First-principles data

tetragonal Pt4Si (114) in I4_1/amd, #141 by r²SCAN → E_surf 1.72 J/m2
CeSiO4 in I41/amd by r²SCAN → average volume per atom 12.7 Å3/atom [experimental value: volume 12.49 Å³/atom (diffraction)]